Calculations on LaRu (space group P63/mmc) with HSE06 yield a computed band gap of 0.00 eV.

Calculations on a (001)-oriented surface of LaBiO4 (space group C2/c) (film 10.3 angstroms in thickness) with r2SCAN yield a computed band gap of 1.13 eV.

Calculations on PbVO3Cl (space group Pnma) with HSE06 yield a computed band gap of 3.46 eV. As measured, it has a band gap of 2.25 eV (powder, diffuse reflectance).

Calculations on a free-standing 2D crystal of GaAlSe3 (space group Cmc2_1) (1 monolayer) with GW (G0W0 from r2SCAN) yield a computed band gap of 3.57 eV.

Calculations on a film, in (101) orientation, of Hf2Ni2Ga (~12 Å thick, indexed on the ordered crystal's axes) with HSE06 yield a computed band gap of 0.00 eV.

With HSE06, we obtain for a (110)-oriented surface of CdCN2 (space group I-42d) (film 13.8 angstroms in thickness) a computed band gap of 3.42 eV.

Calculations on a film, in (100) orientation, of Sr4Sb2N (thickness ≈ 10 Å, indices referred to the ordered cell, As substituted for the outermost Sb) with PBEsol yield a computed band gap of 0.00 eV.

Calculations on a (100)-oriented surface of BaBiS2F (space group P4/nmm) (film 10.3 angstroms in thickness) with HSE06 yield a computed band gap of 0.30 eV.

Calculations on TiNbSi (space group Ima2) with PBEsol yield a computed band gap of 0.00 eV.

With rVV10, we obtain for a free-standing 2D crystal of CaCdI4 (space group C2/m) (1 monolayer) a computed band gap of 2.25 eV.

With N12, we obtain for Cd2HgS3 (space group Cmc2_1) a computed band gap of 0.83 eV.

With HSE06, we obtain for a (100)-oriented surface of ScNi2Al2 (space group P4/nmm) (film 7.6 angstroms in thickness) a computed band gap of 0.00 eV.

Calculations on Co5Ni (space group P-62m) with HSE06 yield a computed band gap of 0.00 eV.

Calculations on YLuS2Te (space group C2) with B3LYP yield a computed band gap of 2.95 eV.

With HSE06, we obtain for a (100)-oriented surface of V4Pd (space group Fmmm) (film 10.7 angstroms in thickness) a computed band gap of 0.00 eV.

With HSE06+D3(BJ), we obtain for a free-standing 2D crystal of TaMoS3Se (space group Cm) (2-layer slab) a computed band gap of 0.00 eV.